compound  symmetry  system  expt.  theory  average volume per atom [Å^3/atom]
Li2NbOsO6  R-3  -  -  MACE-MPA-0 (machine-learned potential)  10.8
Mg3CdZn4O8  Pm  -  -  SevenNet-l3i5 (machine-learned potential)  12.9
Fe6LiGe4  R-3m, rhombohedral  -1.5% equibiaxial strain in (0001)  unstrained Fe6LiGe4 (R-3m): volume = 13.13 Å³/atom (diffraction)  GGA-PBEsol  12.1
ordered MgSe0.25Te0.75  P3m1, trigonal  -  -  PW91  32.9
SnPSe3  C2/m, monoclinic  -  SnPSe3 (P21/c): volume = 25.23 Å³/atom (diffraction)  rev-vdW-DF2  28.4
TaBiCs4F12  P-3m1, trigonal  -  -  GGA-PBE  23.7
VTiCa2O6  P4/mmm, tetragonal  -  -  CHGNet 0.3.0 (machine-learned potential)  11.6
MoW2TiS8  P3m1, trigonal  -3% uniaxial deformation along [11-20]  -  PBE+D3(BJ)  17.2
L10 PtNi  P4/mmm, tetragonal  -  -  SevenNet-0 (machine-learned potential)  13.4
Cr2CuSe4  Fd-3m, cubic  +0.8% uniaxial deformation along [001]  unstrained Cr2CuSe4 (Fd-3m): volume = 19.72 Å³/atom (293 K, diffraction)  CHGNet 0.3.0 (machine-learned potential)  20.2
PtZrS2Se2  C2/m, monoclinic  -1% equibiaxial strain in (100)  -  DFT-LDA  19.9
ordered Ge0.75Si0.25O2  C2, monoclinic  -  -  PET-OMat-S (machine-learned potential)  15.5
ordered Hf0.5Ti0.5N  P-6m2, hexagonal  -  -  GGA-PBEsol  10.4
Ag3As  Pmm2  +1% biaxial strain in the (001) plane  -  PET-MAD-S 1.6 (machine-learned potential)  17.9
ZnCaNI  R3m, rhombohedral  -  -  PW91+U  19.6
Ga2AlBi3  P-3m1  -  -  GGA-PBE  26.8